Simulation summary

Calculations on ilmenite-type lithium tantalate with PBE0 yield a calculated band gap of 6.93 eV. Experimentally, LiTaO3 (R3c) has a band gap of 4.7 eV.

With HSE06 hybrid DFT, we obtain for delafossite LuAgO<sub>2</sub> [R-3m, No. 166] a calculated band gap of 3.52 eV.

Calculations on cubic ScCuCs<sub>2</sub>Cl<sub>6</sub> [Fm-3m, No. 225] with HSE06 hybrid DFT yield a calculated band gap of 3.74 eV.

With HSE06+D3, we obtain for orthorhombic Zn<sub>2</sub>SeIBr [C222, No. 21] a calculated band gap of 3.33 eV.

Calculations on cubic Ir<sub>2</sub>YLu [Fm-3m, No. 225] with GGA-PBEsol yield a calculated band gap of 0.00 eV.

Calculations on HgAs2 [P-3m1] with HSE06 hybrid DFT yield a calculated band gap of 0.62 eV.

Calculations on CdSnAsP [I212121] with HSE06 hybrid DFT yield a calculated band gap of 0.75 eV.

With r2SCAN meta-GGA, we obtain for orthorhombic NiCeSi<sub>2</sub> [Cmcm, No. 63] a calculated band gap of 0.00 eV. Experimentally, NiCeSi2 (Cmcm) has a band gap of 0 eV (a metal, no gap).

With r2SCAN+rVV10, we obtain for In2Sb2Te3Se2 [R-3m] a calculated band gap of 0.24 eV.

Calculations on rhombohedral Y<sub>2</sub>B<sub>3</sub>H [R-3m, No. 166] with r2SCAN meta-GGA yield a calculated band gap of 0.00 eV.

Calculations on monoclinic SnZrSe<sub>4</sub> [P2/m, No. 10] with HSE06 hybrid DFT yield a calculated band gap of 0.00 eV.

With r2SCAN+rVV10, we obtain for tetragonal Cd<sub>5</sub>Au<sub>3</sub> [I4/mcm, No. 140] a calculated band gap of 0.00 eV.